| crystal | space group | case | method | result | experiment |
|---|---|---|---|---|---|
| Pb$_{4}$S$_{3}$Te | Pm$\bar{3}$m | - | PBEsol | Hill shear modulus 30.08 GPa; Young's modulus (Voigt–Reuss–Hill average) 76.54 GPa; Hill-averaged Poisson ratio 0.272; polycrystalline longitudinal sound velocity 3.492 km s⁻¹; polycrystalline transverse sound velocity 1.953 km s⁻¹; Debye temperature from elastic constants 213.9 K | - |
| GeO$_{8}$Si$_{3}$ | Immm | - | PET-OMAD-S (machine-learned potential) | Hill shear modulus 185.2 GPa; Young's modulus (Voigt–Reuss–Hill average) 451.6 GPa; highest zone-center phonon frequency of the computed cell 893.0 cm^-1; excess enthalpy over a mechanical mixture of P42/mnm GeO$_{2}$ and P42/mnm SiO$_{2}$ 18.85 meV atom⁻¹; Hill-averaged Poisson ratio 0.219; polycrystalline longitudinal sound velocity 10.38 km s⁻¹ | - |
| cubic SeZn | - | - | PBEsol | Hill shear modulus 28.73 GPa; Young's modulus (Voigt–Reuss–Hill average) 75.31 GPa; elastic stiffness constant C$_{11}$ 90.03 GPa; elastic stiffness constant C$_{12}$ 54.46 GPa; elastic stiffness constant C$_{44}$ 39.62 GPa; Hill-averaged Poisson ratio 0.311 | shear modulus = 29.1 GPa, Young's modulus = 71 GPa (298 K, Irtran 4), C11 = 88.3 GPa (average of literature data), C12 = 48.8 GPa (298 K), C44 = 44.05 GPa (single crystal), Poisson's ratio = 0.28 (sphalerite, CVD material) |
| wurtzite CdS | P6$_{3}$mc | - | LDA+U | Hill shear modulus 18.09 GPa; Young's modulus (Voigt–Reuss–Hill average) 49.83 GPa; elastic stiffness constant C$_{11}$ 92.88 GPa; elastic stiffness constant C$_{12}$ 58.13 GPa; elastic stiffness constant C$_{13}$ 50.62 GPa | shear modulus = 15 GPa, Young's modulus = 42 GPa (hexagonal, polycrystal, 293 K), C11 = 90.7 GPa, C12 = 54.6 GPa (hexagonal, single crystal, 298 K), C13 = 45.67 GPa (B4 (α-ZnS type), 300 K) |
| rhombohedral Al$_{4}$C$_{3}$ | - | under biaxial strain of +1% in the (0001) plane | PBEsol | Hill shear modulus 111.0 GPa; Young's modulus (Voigt–Reuss–Hill average) 268.8 GPa; elastic stiffness constant C$_{11}$ 307.0 GPa; elastic stiffness constant C$_{12}$ 105.7 GPa; elastic stiffness constant C$_{13}$ 50.87 GPa | - |
| Heusler InMgNi$_{2}$ | Fm$\bar{3}$m | - | PET-OMAD-S (machine-learned potential) | Hill shear modulus 33.84 GPa; Young's modulus (Voigt–Reuss–Hill average) 92.40 GPa; elastic stiffness constant C$_{11}$ 123.3 GPa; elastic stiffness constant C$_{12}$ 109.9 GPa; elastic stiffness constant C$_{44}$ 83.31 GPa; Hill-averaged Poisson ratio 0.365 | - |
| Be$_{2}$P$_{2}$Pb | P$\bar{3}$m1 | - | PET-MAD-S 1.6 (machine-learned potential) | Hill shear modulus 38.17 GPa; Young's modulus (Voigt–Reuss–Hill average) 97.29 GPa; elastic stiffness constant C$_{11}$ 142.5 GPa; elastic stiffness constant C$_{12}$ 37.48 GPa; elastic stiffness constant C$_{13}$ 38.20 GPa; elastic stiffness constant C$_{33}$ 134.6 GPa | - |
| rocksalt BrK | - | pressure: 3 GPa | PBEsol | Hill shear modulus 10.17 GPa; Young's modulus (Voigt–Reuss–Hill average) 27.35 GPa; elastic stiffness constant C$_{11}$ 72.15 GPa; elastic stiffness constant C$_{12}$ 7.91 GPa; elastic stiffness constant C$_{44}$ 3.48 GPa | BrK (Fm-3m) at ambient pressure: C12 = 5.81 GPa (300 K); BrK (NaCl type, Fm-3m) at ambient pressure: C11 = 35 GPa (single crystal); BrK (cubic, Fm-3m) at ambient pressure: Young's modulus = 26.9 GPa (single crystal), C44 = 5.1 GPa (single crystal, 298 K); BrK (rocksalt, Fm-3m) at ambient pressure: shear modulus = 7.2 GPa |
| C$_{4}$NbTa$_{3}$ | P4/mmm | - | PET-OMAD-S (machine-learned potential) | Hill shear modulus 150.4 GPa; Young's modulus (Voigt–Reuss–Hill average) 386.4 GPa; elastic stiffness constant C$_{11}$ 490.1 GPa; elastic stiffness constant C$_{12}$ 276.2 GPa; elastic stiffness constant C$_{13}$ 130.5 GPa; elastic stiffness constant C$_{33}$ 634.6 GPa | - |
| AsGa$_{2}$P | P3m1 | - | PET-OMAD-S (machine-learned potential) | Hill shear modulus 40.30 GPa; Young's modulus (Voigt–Reuss–Hill average) 101.5 GPa; elastic stiffness constant C$_{11}$ 131.2 GPa; elastic stiffness constant C$_{12}$ 50.96 GPa; elastic stiffness constant C$_{13}$ 29.47 GPa; elastic stiffness constant C$_{33}$ 148.9 GPa | - |
| As$_{2}$BGa | P$\bar{4}$m2 | under uniaxial strain of -2.4% in the [110] direction | PBEsol | Hill shear modulus 67.51 GPa; Young's modulus (Voigt–Reuss–Hill average) 165.5 GPa; strain energy 4.065 meV atom⁻¹; axial stress under uniaxial loading (tensile positive) -2.749 GPa; Hill-averaged Poisson ratio 0.226; polycrystalline longitudinal sound velocity 5.934 km s⁻¹ | - |
| NbTa | P4/nmm | - | PET-OMAD-S (machine-learned potential) | Hill shear modulus 22.23 GPa; Young's modulus (Voigt–Reuss–Hill average) 63.75 GPa; elastic stiffness constant C$_{11}$ 194.5 GPa; elastic stiffness constant C$_{12}$ 143.2 GPa; elastic stiffness constant C$_{13}$ 143.9 GPa; elastic stiffness constant C$_{33}$ 197.1 GPa | - |
| zincblende TeZn | - | pressure: 1.5 GPa | PBEsol | Hill shear modulus 24.62 GPa; Young's modulus (Voigt–Reuss–Hill average) 64.68 GPa; elastic stiffness constant C$_{11}$ 78.57 GPa; elastic stiffness constant C$_{12}$ 47.29 GPa; elastic stiffness constant C$_{44}$ 33.38 GPa | TeZn (F-43m) at ambient pressure: shear modulus = 23.5 GPa, Young's modulus = 61.3 GPa (bulk sample, nanoindentation); TeZn (cubic, F-43m) at ambient pressure: C11 = 71.3 GPa, C12 = 40.7 GPa, C44 = 30.8 GPa |
| body-centered cubic Nb | - | - | PET-OMAD-S (machine-learned potential) | Hill shear modulus 22.19 GPa; Young's modulus (Voigt–Reuss–Hill average) 63.40 GPa; elastic stiffness constant C$_{11}$ 196.3 GPa; elastic stiffness constant C$_{12}$ 123.0 GPa; elastic stiffness constant C$_{44}$ 15.66 GPa; highest zone-center phonon frequency of the computed cell 216.8 cm^-1 | shear modulus = 39 GPa (bcc), Young's modulus = 104 GPa (bcc), C11 = 246.5 GPa (bcc), C12 = 132 GPa (bcc), C44 = 28.73 GPa (bcc, single crystal, 300 K) |
| ZrTaC2 | P4/mmm | - | PET-OMAD-S (machine-learned potential) | Hill shear modulus 161.6 GPa; Young's modulus (Voigt–Reuss–Hill average) 402.0 GPa; highest zone-center phonon frequency of the computed cell 635.9 cm^-1; excess enthalpy over a mechanical mixture of Fm$\bar{3}$m ZrC and Fm$\bar{3}$m TaC -39.33 meV atom⁻¹; Hill-averaged Poisson ratio 0.244; polycrystalline longitudinal sound velocity 6.738 km s⁻¹ | - |
| beta-HgS | - | pressure: 2 GPa | PBEsol | Hill shear modulus 14.11 GPa; Young's modulus (Voigt–Reuss–Hill average) 39.66 GPa; elastic stiffness constant C$_{11}$ 79.44 GPa; elastic stiffness constant C$_{12}$ 65.16 GPa; elastic stiffness constant C$_{44}$ 22.20 GPa; Hill-averaged Poisson ratio 0.406 | HgS (cubic, F-43m) at ambient pressure: C12 = 62.2 GPa, C44 = 26.4 GPa; HgS (β, F-43m) at ambient pressure: C11 = 81.3 GPa (300 K) |
| BaHgO$_{2}$ | R$\bar{3}$m | under biaxial strain of -0.5% in the (0001) plane | PBEsol | Hill shear modulus 11.77 GPa; Young's modulus (Voigt–Reuss–Hill average) 32.88 GPa; elastic stiffness constant C$_{11}$ 64.40 GPa; elastic stiffness constant C$_{12}$ 32.13 GPa; elastic stiffness constant C$_{13}$ 46.67 GPa | - |
| cubic NSc | - | - | PBEsol | Hill shear modulus 166.5 GPa; Young's modulus (Voigt–Reuss–Hill average) 396.5 GPa; elastic stiffness constant C$_{11}$ 428.1 GPa; elastic stiffness constant C$_{12}$ 106.2 GPa; elastic stiffness constant C$_{44}$ 170.4 GPa; highest zone-center phonon frequency of the computed cell 536.3 cm^-1 | - |
| alpha-Zr | - | - | EAM (force field) | Hill shear modulus 30.83 GPa; Young's modulus (Voigt–Reuss–Hill average) 83.63 GPa; elastic stiffness constant C$_{11}$ 131.2 GPa; elastic stiffness constant C$_{12}$ 83.39 GPa; elastic stiffness constant C$_{13}$ 67.00 GPa; elastic stiffness constant C$_{33}$ 180.2 GPa | shear modulus = 34.8 GPa, Young's modulus = 98 GPa (hcp), C11 = 143.4 GPa (hcp, single crystal, 298 K), C12 = 73 GPa (hexagonal, single crystal, 298 K), C13 = 65.3 GPa (single crystal, ultrasonic), C33 = 164.8 GPa (single crystal, ultrasonic) |
| TiMo3 | P2/m | - | EAM (force field) | Hill shear modulus 97.86 GPa; Young's modulus (Voigt–Reuss–Hill average) 253.3 GPa; Hill-averaged Poisson ratio 0.294; polycrystalline longitudinal sound velocity 6.222 km s⁻¹; polycrystalline transverse sound velocity 3.360 km s⁻¹; Debye temperature from elastic constants 442.4 K | - |
| F$_{6}$MgPd | R$\bar{3}$ | - | PBEsol | Hill shear modulus 29.69 GPa; Young's modulus (Voigt–Reuss–Hill average) 69.62 GPa; elastic stiffness constant C$_{11}$ 63.76 GPa; elastic stiffness constant C$_{12}$ -0.10 GPa; elastic stiffness constant C$_{13}$ 33.52 GPa | - |
| VW$_{3}$ | Fm$\bar{3}$m | - | PET-OMAD-S (machine-learned potential) | Hill shear modulus 99.55 GPa; Young's modulus (Voigt–Reuss–Hill average) 265.5 GPa; highest zone-center phonon frequency of the computed cell 263.3 cm^-1; ΔE$_{mix}$ vs. Im$\bar{3}$m V and Im$\bar{3}$m W -73.96 meV atom⁻¹; Hill-averaged Poisson ratio 0.333; polycrystalline longitudinal sound velocity 4.894 km s⁻¹ | - |
| Li2MgZnAs2 | P-4m2 | - | PBEsol | Hill shear modulus 39.76 GPa; Young's modulus (Voigt–Reuss–Hill average) 95.79 GPa; highest zone-center phonon frequency of the computed cell 406.9 cm^-1; excess enthalpy over a mechanical mixture of F$\bar{4}$3m LiZnAs and F$\bar{4}$3m LiMgAs 16.80 meV atom⁻¹; Hill-averaged Poisson ratio 0.205; polycrystalline longitudinal sound velocity 5.271 km s⁻¹ | - |
| AgInSe2 | R-3m | - | PET-OMAD-S (machine-learned potential) | Hill shear modulus 24.09 GPa; Young's modulus (Voigt–Reuss–Hill average) 64.73 GPa; elastic stiffness constant C$_{11}$ 105.2 GPa; elastic stiffness constant C$_{12}$ 50.29 GPa; elastic stiffness constant C$_{13}$ 54.99 GPa; elastic stiffness constant C$_{33}$ 89.99 GPa | - |